formula & symmetry & system & experiment & theory & remark & result \\
\hline
scandium iron oxide ScFeO$_3$ & No. 38 & constrained to the TiFeO$_3$ lattice & unstrained ScFeO3 (R3c): ordered moment 3.71 μB (for Fe, 5 K, neutron powder diffraction) & PBEsol+SOC & - & density of states within about 0.2 eV of the Fermi energy 0.488 states/eV per atom; largest on-site spin moment 3.308 μ_B; magnitude of the largest atomic orbital magnetic moment 0.067 μ_B \\
Mg$_5$Se$_2$Te$_3$ & No. 119 & -0.8% uniaxial deformation along [001] & - & DFT (PBEsol) & - & strain energy E$_s$ 0.102 meV/atom; tension-positive uniaxial stress -0.133 GPa \\
hafnium tungsten boride Hf$_2$WB$_2$ & No. 127 & constrained to the Ta$_2$WB$_2$ lattice & - & BEEF-vdW & - & density of states within about 0.2 eV of the Fermi energy 0.428 states/eV per atom \\
EuPd2Pt2Ag & Imm2 & - & - & vdW-DF-cx+U & - & density of states within about 0.2 eV of the Fermi energy 0.707 states/eV per atom; spin polarization around the Fermi energy 13.82 %; largest on-site spin moment 6.663 μ_B \\
cadmium oxide CdO & No. 87 & +1.2% uniaxial deformation along [100] & unstrained CdO (rocksalt, Fm-3m): highest zone-centre phonon 262 cm⁻¹ (infrared measurements) & DFT (PBEsol) & without LO-TO splitting & highest Γ-point phonon frequency 540 cm-1 \\
yttrium oxide YO$_2$ & No. 2 & - & - & PET-OMAD-S (machine-learned potential) & without LO-TO splitting & highest Γ-point phonon frequency 1010 cm-1 \\
radium oxide RaO & No. 194 & - & - & DFT (PBEsol) & - & ε(0) 28.7 \\
intermetallic Ca$_2$PdNiZn & No. 44 & - & - & r2SCAN+rVV10 & - & enthalpy of formation -0.43 eV/atom \\
tantalum tungsten boride TaWB & No. 63 & - & - & optB86b-vdW & - & enthalpy of formation -0.55 eV/atom \\
Sr3Ca3Co2CuAl3 & Cm & - & - & r2SCAN meta-GGA & - & volume 30.3 Å^3/atom \\
Al$_3$P$_2$As & No. 119 & - & - & MACE-MPA-0 (machine-learned potential) & - & volume 21.5 Å^3/atom \\
CsGaNH & P3m1 & - & - & DFT (PBEsol) & - & lowest Γ-point phonon frequency excluding acoustic modes (imaginary reported as negative) 72.64 cm-1; mean electronic dielectric constant ε$_∞$ 5.869; orientationally averaged refractive index in the long-wavelength limit 2.423; optical anisotropy Δn (n$_e$ − n$_o$) 0.067 \\